Benchmark for Fe2B (I4/mcm)

Net moment
- calculated, MVS: 1.544 μB/atom
- calculated, LAK: 1.562 μB/atom
- calculated, r2SCAN meta-GGA: 1.476 μB/atom
- calculated, PBEsol+SOC: 1.094 μB/atom
- calculated, DFT-LDA: 1.044 μB/atom
- calculated, rSCAN: 1.559 μB/atom
- calculated, TM: 1.255 μB/atom
- calculated, v2-sregTM: 1.286 μB/atom
- calculated, revPBE: 1.092 μB/atom
- calculated, r2SCAN+rVV10: 1.533 μB/atom
- calculated, DFT (PBE): 1.232 μB/atom
- calculated, WC: 1.062 μB/atom
- calculated, DFT (PBEsol): 1.089 μB/atom
- calculated, HSE06 hybrid DFT: 1.643 μB/atom
- experiment: 1.27 μB (saturation moment per atom, extrapolated to 0 K)
- experiment: 1.28 μB (saturation moment per atom, Al2Cu type, bulk magnetic measurements)

Formation energy
- calculated, DFT (PBEsol): -0.375 eV/atom
- calculated, PET-OMat-S (machine-learned potential): -0.307 eV/atom
- calculated, MACE-MPA-0 (machine-learned potential): -0.296 eV/atom
- calculated, SevenNet-0 (machine-learned potential): -0.397 eV/atom
- calculated, DFT-LDA: -0.429 eV/atom
- experiment: -71 kJ/mol, or -0.245 eV/atom (formation enthalpy)
- experiment: -66.9 kJ/mol, or -0.231 eV per atom (formation enthalpy, at 298 K)
- experiment: -71.13 kJ/mol, or -0.2457 eV/atom (formation enthalpy, 298 K)
- experiment: -17 kcal/mol, or -0.246 eV/atom (formation enthalpy, 298 K)

Lattice constant a
- calculated, DFT (PBEsol): 4.984 Å
- calculated, DFT-LDA: 4.944 Å
- experiment: 5.11 Å (CuAl2 type)
- experiment: 5.078 Å (CuAl2 type)
- experiment: 5.109 Å

Bulk modulus
- calculated, DFT (PBEsol): 246 GPa
- experiment: 235 GPa (powder, X-ray diffraction in a diamond anvil cell)

Young's modulus
- calculated, DFT (PBEsol): 395 GPa
- experiment: 284 GPa (298 K)

Lattice constant c
- calculated, DFT-LDA: 4.043 Å
- calculated, DFT (PBEsol): 4.157 Å
- experiment: 4.248 Å (CuAl2 type)

Band gap
- calculated, HSE06 hybrid DFT: 0.00 eV
- calculated, DFT (PBEsol): 0.00 eV
- calculated, LAK: 0.00 eV
- calculated, revPBE: 0.00 eV
- calculated, MVS: 0.00 eV
- calculated, v2-sregTM: 0.00 eV
- calculated, r2SCAN+rVV10: 0.00 eV
- calculated, DFT (PBE): 0.00 eV
- calculated, r2SCAN meta-GGA: 0.00 eV
- calculated, TM: 0.00 eV
- calculated, PBEsol+DMFT: 0.00 eV
- calculated, DFT-LDA: 0.00 eV
- calculated, PBEsol+SOC: 0.00 eV
- calculated, rSCAN: 0.00 eV
- experiment: 0 eV (a metal, no gap)

Density
- calculated, DFT-LDA: 8.235 g/cm³
- calculated, DFT (PBEsol): 7.869 g/cm³
- experiment: 7.3 g/cm³ (tetragonal)

Volume
- calculated, SevenNet-0 (machine-learned potential): 9.021 Å³/atom
- calculated, DFT-LDA: 8.233 Å³/atom
- calculated, DFT (PBE): 9.172 Å³/atom
- calculated, PET-OMat-S (machine-learned potential): 9.028 Å³/atom
- calculated, SevenNet-l3i5 (machine-learned potential): 9.025 Å³/atom
- calculated, DFT (PBEsol): 8.617 Å³/atom
- experiment: 9.24 Å³/atom (diffraction)